DFT results

Formula & Symmetry & Case & lab value & Method & Remark & Result \\
\hline
TiNi5 & Cmmm & - & - & r2SCAN meta-GGA & - & density of states within about 0.2 eV of the Fermi energy 1.028 states/eV per atom \\
BaTiAs$_{2}$ & P6$_{3}$/mmc & +1.2% biaxial strain in the (0001) plane & - & r2SCAN meta-GGA & - & density of states within about 0.2 eV of the Fermi energy 0.249 states/eV per atom; total energy per atom referenced to zero strain 2.379 meV atom⁻¹; half-trace of the in-plane stress tensor (compression negative) 1.256 GPa \\
α-aluminum & - & -2.4% uniaxial strain along [111] & unstrained Al (Fm-3m): plasma energy = 15.1 eV (Drude plasma energy), plasma energy = 12.5 eV (Drude fit to optical data), plasma energy = 14.8 eV, product of resistivity and mean free path = 7.6 10⁻¹⁶ Ω m² (single crystal, by Fuchs' model, residual resistivity against thickness) & DFT (PBEsol) & - & density of states within about 0.2 eV of the Fermi energy 0.379 states/eV per atom; Fermi velocity averaged over the Fermi surface 14.90 10⁵ m/s; ħω_p (directional average) 12.46 eV; unscreened plasma energy in the basal plane 12.63 eV; Drude plasma frequency for light polarized along c 12.11 eV; ρ × λ (directional average) 4.952 10⁻¹⁶ Ω m² \\
PrFe$_{2}$ & Fd-3m & - & - & HSE06 hybrid DFT & doubtful: the run may have ended in a false, metastable or unconverged electronic or spin state & density of states within about 0.2 eV of the Fermi energy 0.889 states/eV per atom; spin polarization near the Fermi level -54.09 %; highest spin moment of any atom 2.700 Bohr magnetons \\
Al$_{4}$N$_{3}$Sb & Pmm2 & - & - & DFT (PBEsol) & - & density of states within about 0.2 eV of the Fermi energy 0.134 states/eV per atom \\
HfTa2Nb2 & C2/m & on the lattice of TiTa2Nb2 & - & DFT (PBEsol) & - & density of states within about 0.2 eV of the Fermi energy 1.444 states/eV per atom \\
V7Cr & I4/mmm & -1.5% biaxial strain in the (001) plane & - & DFT-LDA & - & density of states within about 0.2 eV of the Fermi energy 1.603 states/eV per atom \\
SrAg$_{2}$GaGe & Imm2 & - & - & MS-B86bl & - & density of states within about 0.2 eV of the Fermi energy 0.374 states/eV per atom \\